Simulation summary

PBEsol predicts that ZrMn2P2 (I4/mmm) has a volume of 13 Å³/atom.
MACE-MPA-0 (machine-learned potential) gives tetragonal BTO (P4mm, no. 99) a volume of 13 Å³/atom. As measured, it has a volume of 12.86 Å³/atom (diffraction).
r2SCAN predicts that rhombohedral ordered Mg0.25Cd0.75S0.5Se0.5 (R3m, no. 160) ((0001)-plane biaxial strain: +2%) has a volume of 22 Å³/atom.
HSE06 gives orthorhombic Ba4YAsO8 (Cmmm, no. 65) a volume of 16 Å³/atom.
HSE06 gives trigonal PbMoF6 (P312, no. 149) (uniaxial strain ∥ [0001]: -3%) a volume of 18 Å³/atom.
PBEsol gives tetragonal BaCdAg2Te2F2 (P4mm, no. 99) a volume of 22 Å³/atom.
MEAM (force field) gives monoclinic Fe3Co2Ni7 (C2, no. 5) ((001)-plane biaxial strain: +2%) a volume of 12 Å³/atom.
r2SCAN-L gives alpha-molybdenum diboride (P6/mmm, no. 191) a volume of 9 Å³/atom. When MoB2 (P6/mmm) is measured, the volume is 8.27 Å³/atom (diffraction).
PBEsol predicts that rhombohedral LaCuF6 (R-3, no. 148) has a volume of 15 Å³/atom.
PBEsol predicts that tetragonal In3Sb2As (I4/mmm, no. 139) has a volume of 26 Å³/atom.
PBEsol gives hexagonal Ag12Al5Ga (P-62m, no. 189) a volume of 16 Å³/atom.
PET-MAD-S 1.6 (machine-learned potential) predicts that Nb4Co3Ni3Cu2 (Pm) (-0.8% biaxial strain in the (001) plane) has a volume of 13 Å³/atom.
PET-MAD-S 1.6 (machine-learned potential) predicts that rhombohedral zinc tin nitride (ZnSnN2) (R3m, no. 160) has a volume of 14 Å³/atom.
r2SCAN+D3(BJ) gives 1T-zirconium ditelluride (P-3m1, no. 164) (uniaxial strain ∥ [1-100]: +1.6%) a volume of 31 Å³/atom.
r2SCAN predicts that trigonal Ba3Mg4Zn2Sb6 (P31m, no. 157) (uniaxial strain ∥ [11-20]: -2.4%) has a volume of 31 Å³/atom.
PBEsol predicts that rhombohedral Eu3HgSTe3 (R3m, no. 160) ((11-20)-plane biaxial strain: +2%) has a volume of 30 Å³/atom.
r2SCAN predicts that orthorhombic Cs2HfO3 (Cmce, no. 64) has a volume of 25 Å³/atom.
PBE0 predicts that tetragonal K2HgSiTe4 (I-42m, no. 121) (uniaxial strain ∥ [001]: -0.75%) has a volume of 34 Å³/atom.
LDA gives hexagonal Cu6Ga2BiSb (P-6m2, no. 187) a volume of 16 Å³/atom.
PBEsol gives orthorhombic YInIr2O7 (Imma, no. 74) a volume of 12 Å³/atom.
r2SCAN gives trigonal SrIr2O6 (P-31m, no. 162) (uniaxial strain ∥ [0001]: +2.25%) a volume of 14 Å³/atom.
r2SCAN+D3(BJ) gives hexagonal hafnium ditelluride (HfTe2) (P63mc, no. 186) ((0001)-plane biaxial strain: +1.6%) a volume of 32 Å³/atom.
PBEsol predicts that CdHg4Se2Te3 (C2/m) has a volume of 26 Å³/atom.
PBEsol predicts that Ga6AlPSb6 (Imm2) (-2% biaxial strain in the (001) plane) has a volume of 27 Å³/atom.
HSE06 predicts that rhombohedral Rb3K2HgSb2 (R-3m, no. 166) has a volume of 44 Å³/atom.
SevenNet-0 (machine-learned potential) gives cubic SiC2N4 (Pn-3m, no. 224) a volume of 21 Å³/atom.
MACE-MPA-0 (machine-learned potential) predicts that NaCl-type barium sulfide ((111)-plane biaxial strain: +2.4%) has a volume of 35 Å³/atom. When unstrained BaS (Fm-3m) is measured, the volume is 32.58 Å³/atom (diffraction).
HISS gives hexagonal calcium iridate (CaIrO3) (P6322, no. 182) ((0001)-plane biaxial strain: +0.5%) a volume of 13 Å³/atom. Measurements on unstrained CaIrO3 (Cmcm) find a volume of 11.34 Å³/atom (diffraction).
vdW-DF-C09 gives rhombohedral HfTi3WC5 (R3m, no. 160) a volume of 11 Å³/atom.
rVV10 gives tetragonal FeRh4ZnIn2 (P4/mmm, no. 123) a volume of 16 Å³/atom.
HSE06 gives orthorhombic ordered Sc0.6In0.2Ga0.2N (Imm2, no. 44) a volume of 11 Å³/atom.
PBEsol gives hexagonal Fe3TlGe2 (P6/mmm, no. 191) (remark: not the ground state) a volume of 15 Å³/atom.